Simulation summary

crystal	symmetry	system	method	remark	volume [Å³ per atom]	experiment
tetragonal intermetallic Ru₃Pt₂Ni	P4/mmm, #123	(100) plane strained biaxially by -0.75%	GGA-PBEsol	-	13	-
tetragonal intermetallic Fe₅Ni	P4/mmm, #123	uniaxial strain ∥ [001]: +1.5%	HSE	not the ground state	12	-
orthorhombic TiYNO₂	I2₁2₁2₁, #24	-	r²SCAN	-	12	-
tetragonal lanthanum platinum germanide LaPtGe₃	I4mm, #107	-	GGA-PBEsol	-	20	-
cubic ZrBa₆Se₂S₆	Fm3̄m, #225	-	GGA-PBEsol	-	33	-
RuAl2	I4/mmm	-2.25% uniaxial strain along [110]	r²SCAN	-	14	-
hexagonal rubidium scandium oxide RbScO₂	P6₃/mmc, #194	uniaxial strain ∥ [11̄00]: -2%	HSE	-	14	unstrained RbScO2 (P63/mmc): volume 14.63 Å³/atom (diffraction)
orthorhombic intermetallic YScPdAg	Amm2, #38	-	r²SCAN	-	22	-
tetragonal rubidium potassium rhenium oxide RbK₂ReO₄	I4̄, #82	-	LC-ωPBE	-	20	-
monoclinic tin lead selenide Sn₂Pb₃Se₆	C2, #5	-	PET-MAD-S 1.6 (machine-learned potential)	-	30	-
rhombohedral perovskite AlBiO₃	-	(112̄0) plane strained biaxially by +1.6%	TM	-	11	-
rhombohedral mercury zinc telluride HgZnTe₂	R3m, #160	-	Stillinger-Weber (force field)	-	31	-
cubic intermetallic ScHfRh₂	Fm3̄m, #225	-	r²SCAN	-	17	-
CaRuCu2	R3m	-	SOGGA	-	18	-
tetragonal barium rhodium cobalt arsenide BaRhCoAs₂	I4̄m2, #119	-	PET-OMat-S (machine-learned potential)	-	21	-
tetragonal lithium indium gallium selenide Li₂InGaSe₄	I4̄, #82	-	B3LYP	-	26	-
InAl3P2As2	Pmm2	-	PET-OMat-S (machine-learned potential)	-	23	-
tetragonal lanthanum iron germanide LaFeGe₃	I4mm, #107	(001) plane strained biaxially by -0.75%	r2SCAN+SOC	-	19	unstrained LaFeGe3 (I4mm): volume 19.01 Å³/atom (295 K, diffraction)
rhombohedral intermetallic V₃Mo₃Ni₂	R32, #155	-	GGA-PBEsol	-	13	-
hexagonal hafnium silicide Hf₂Si	P6₃/mmc, #194	-	r²SCAN	-	18	-
rhombohedral Cd₄HgSTe₄	R3m, #160	(0001) plane strained biaxially by +0.8%	Stillinger-Weber (force field)	-	32	-
cubic GeTe	-	-	rVV10	-	28	volume 27.27 Å³/atom (diffraction)
tetragonal rubidium bromide RbBr₂	I4/mmm, #139	-	optB88-vdW	-	39	-
rhombohedral SiP	R3̄m, #166	at 3 GPa	HSE06+D3(BJ)	-	18	SiP (Cmc21) at ambient pressure: volume 20.64 Å³/atom (293 K, diffraction)
rhombohedral Te	R3̄, #148	-	LDA	doubtful: it relaxed to a cell whose proportions differ from the given one's by over 8%	32	Te (P3121): volume 33.94 Å³/atom (diffraction)
tetragonal intermetallic Mo₂Ag₂Cu	I4mm, #107	-	HSE12s+SOC	-	15	-
trigonal silver indium gallium oxide Ag₄In₃GaO₈	P3̄m1, #164	-	GGA-PBEsol	-	14	-
tetragonal hafnium nickel silicide HfNiSi	P4/nmm, #129	-	GGA-PBEsol	-	14	-
chalcopyrite AgInSe2	I-42d	+1.5% biaxial strain in the (110) plane	HSE	-	29	unstrained AgInSe2 (I-42d): volume 27.27 Å³/atom (diffraction)
D022 VAl3	I4/mmm	+0.5% biaxial strain in the (110) plane	GGA-PBEsol	-	15	-
Sc3CoAl3Ge2	P-62m	-	WC	-	17	-
tetragonal intermetallic Ti₂Co	I4/mcm, #140	-	SCAN+rVV10	-	15	Ti2Co (Fd-3m): volume 12.70 Å³/atom (diffraction)